Computed values

vdW-DF3-opt2 predicts that YC<sub>8</sub> (No. 191) has a density of states N(E) averaged over approximately E<sub>F</sub> ± 0.2 eV of 0.190 states/eV per atom.
DFT-PBEsol predicts that NbAs (I41md) (+1% biaxial strain in the (110) plane) has an atomic volume of 17.5 Å3/atom. Measurements on unstrained NbAs (I41md) find a volume of 17.39 Å³/atom (diffraction).
DFT-r2SCAN predicts that Sn<sub>3</sub>C<sub>6</sub>Si (No. 160) (remark: without LO-TO splitting) has a highest phonon wavenumber at q = 0 (without LO–TO splitting) of 1046 cm-1.
DFT-HSE06 gives Pb<sub>4</sub>ZnS<sub>2</sub>Te<sub>3</sub> (No. 160) a formation enthalpy of -0.37 eV/atom.